Formula, Space group, System, Method, Remark, Result, experiment
CaPtCu4, P-6m2, -, r2SCAN meta-GGA, -, formation energy -0.3 eV per atom, -
Be2MgHgSe4, I-4, -, DFT (PBEsol), -, V/N 21 A^3/atom, -
Ti8CO, Fm-3m, -, MACE-MPA-0 (machine-learned potential), -, V/N 14 A^3/atom, -
Al2ScPd3, P4/mmm, -, r2SCAN meta-GGA, -, ρ(300 K) 13 μΩ cm, -
LaCu2InO4, P-3m1, under biaxial strain of +3% in the (0001) plane, r²SCAN+rVV10, -, computed bandgap energy 0.5 eV, -
L12 PtPd3, -, -, r²SCAN+SOC, -, DOS near EF (about ±0.4 eV) 1.496 states/eV per atom, -
ZrS (zirconium monosulfide), P4/nmm, -, DFT (PBEsol), -, V/N 17 A^3/atom, volume = 19.88 Å³/atom (diffraction)
NbCoGa2, P4/mmm, uniaxial [100] strain of -1%, DFT (PBEsol), -, softest optical mode frequency at q = 0 (negative if unstable) 122.4 cm⁻¹, -
Ti2Bi, I4/mmm, "+3% (100) biaxial strain, out-of-plane dimension fixed", HISS, "doubtful: the cells may be in different spin or electronic states, so their differences needn't come from the stated change", DOS near EF (about ±0.2 eV) 0.496 states/eV per atom; E(ε) − E(0) 25.68 meV/atom, -
MgLaCuZn, F-43m, -, SevenNet-l3i5 (machine-learned potential), -, formation energy -0.3 eV per atom, -
Rb2CsKAg4Se4, C2/m, lattice parameters set to Rb2CsKAg4Te4 values, PET-OMat-S (machine-learned potential), without LO-TO splitting, highest Γ-point phonon frequency 122 cm⁻¹, -
Fe2BiSbO8, Immm, -, SevenNet-l3i5 (machine-learned potential), not the ground state, compression modulus 162 GPa, -
TiSiC2, P-4m2, at 15 gigapascals, GLLB-SC, -, computed lowest direct bandgap 1.565 eV, -
MnSb2 (manganese diantimonide), I4/mcm, -, LDA (VWN), doubtful, spin polarization near EF 8.99 %, -
Zr3RhCu2Al3, P-62m, -, MACE-MPA-0 (machine-learned potential), -, softest optical mode frequency at q = 0 (negative if unstable) 106.3 cm⁻¹, -
Cs4BeAs2, R-3m, lattice parameters set to Cs4BeP2 values, DD-RSH-CAM+SOC, -, computed lowest direct bandgap 2.517 eV, -
InAl5As6, R3, -, r²SCAN0, -, computed lowest direct bandgap 3.199 eV, -
NbMoAgAl5, Pmm2, -, MACE-MPA-0 (machine-learned potential), without LO-TO splitting, highest Γ-point phonon frequency 371 cm⁻¹, -
CuH4WNS4, I-4, -, HSE06+D3(BJ), without LO-TO splitting, highest Γ-point phonon frequency 3427 cm⁻¹, -
Zr2PdPt3Al2, P3m1, -, r2SCAN meta-GGA, -, formation energy -1.2 eV per atom, -
SrAu2Al2, I4/mmm, -, HSE06 hybrid DFT, doubtful: it includes the strain energy of another functional's geometry, formation energy -0.6 eV per atom, -
HgZn2S3, R3m, -, DFT-LDA, -, single-crystal elastic constant C13 52.18 GPa; single-crystal elastic constant C33 137.3 GPa; single-crystal elastic constant C44 20.54 GPa; Poisson's ratio from the Hill-averaged bulk and shear moduli 0.348; aggregate compressional wave velocity VP 4.348 km s⁻¹; transverse sound velocity vt of the polycrystalline aggregate 2.098 km s⁻¹, -
Ga3B2P3Sb2, R3m, under biaxial strain of +0.5% in the (0001) plane, r2SCAN meta-GGA, -, lattice constant a 3.812 Å; unit-cell parameter c 47.08 Å; calculated density 4.771 g/cm³; average nearest-neighbor distance 2.260 Å; shortest B nearest-neighbour distance 1.970 Å; d_max from B to its first coordination shell 2.274 Å, -
Rb2KWS4, I-42m, -, PET-MAD-S 1.6 (machine-learned potential), -, formation energy -1.2 eV per atom, -